Calculated properties

rhombohedral InGaSSe (R3m, No. 160), ultrathin sheet, 1 layer by rev-vdW-DF2 (remark: doubtful: it includes the strain energy of another functional's geometry) -> formation energy from the elements -0.51 eV per atom
CaCd3 (Pm-3m) by revPBE (remark: doubtful) -> average vF 8.043 10⁵ m/s
monoclinic ordered Si0.5Ge0.5 (Cm, No. 8), neutral Li_{i}, under -2% of biaxial strain in the (11-20) plane ({110} on the underlying cubic axes), 32-atom cell, Ge-rich by r²SCAN (remark: doubtful: it includes the strain energy of another functional's geometry) -> energy of formation 0.39 eV
demicheleite-(Cl) (bismuth sulfochloride) by PET-MAD-S 1.6+D3(BJ) (machine-learned potential) -> formation energy from the elements -0.88 eV per atom [expt.: formation enthalpy -207.5 kJ/mol (powder, 298 K, decomposition pressure measurements)]
rhombohedral zinc zirconate (R3c, No. 161) by GGA-PBEsol -> unit-cell edge length a 5.293 angstrom, c lattice constant 14.36 angstrom, density ρ 5.852 g/cm3, mean distance to the closest neighbouring atom 2.012 angstrom, average distance from Zr to its 6 nearest neighbors 2.103 angstrom
orthorhombic molybdenum tetraboride (Immm, No. 71), neutral V_{B}, 40-atom cell by GGA-PBEsol -> DOS near EF (about ±0.4 eV) 0.186 states/eV per atom
orthorhombic Ti8CN3 (C222, No. 21) by GGA-PBEsol -> density ρ 4.836 g/cm3, mean distance to the closest neighbouring atom 2.043 angstrom, unit-cell edge length a 5.840 angstrom, lattice parameter b 8.795 angstrom, c lattice constant 5.843 angstrom, average distance from N to its 6 nearest neighbors 2.058 angstrom
monoclinic ordered Ga0.25Al0.75As (Pm, No. 6), neutral V_{Al} (site 3 of 6), 32-atom cell by r²SCAN (remark: doubtful: the moment doesn't fit the electron count, so bands are partly filled on this k-mesh) -> total spin magnetic moment of the cell 1.111 μB, largest local magnetic moment (spin contribution) 0.219 μB
trigonal Ga2AlP2As (11-20) surface (P3m1, No. 156), 5.9 Å film by GGA-PBEsol -> theoretical direct gap Eg,dir 0.482 eV
trigonal WMo2 (11-20) surface (P-3m1, No. 164), 11.2 Å film by EAM (force field) -> E_surf 2.31 J/m2
orthorhombic Cs2Pt3S4 (Fmmm, No. 69) by RPBE (remark: doubtful: it relaxed to a cell whose proportions differ from the given one's by over 8%) -> V/N 31.6 A^3/atom [expt.: volume 26.22 Å³/atom (diffraction)]
YBiGa2O6 (R3) by GGA-PBE -> theoretical widest band gap in the vicinity of the Fermi level 2.845 eV, theoretical highest occupied to lowest unoccupied eigenvalue gap 2.845 eV
tetragonal bismuth oxysulfide (101) surface (I4/mmm, No. 139), 3.6 Å film by r²SCAN+D3(BJ) -> ionisation energy 5.33 eV
cubic zinc oxide (110) surface (F-43m, No. 216), 9.8 Å film by PBE+D4 -> electron affinity χ 4.86 eV [expt.: ZnO (P63mc): electron affinity 4.17 eV (from conduction band minimum versus vacuum)]
monoclinic Ru2GaBi (P2_1, No. 4) by GGA-PBEsol -> DOS near EF (about ±0.2 eV) 0.792 states/eV per atom
hexagonal Nb3S4 (P6_3/m, No. 176), Cl_{S} (6-fold site), 1 in 16 by GGA-PBE -> unit-cell edge length a 9.702 angstrom, c lattice constant 3.383 angstrom, doped-site bond distance d_avg, averaged over the 6 nearest neighbours 2.704 angstrom, ΔV_atom/V_atom 1.126 %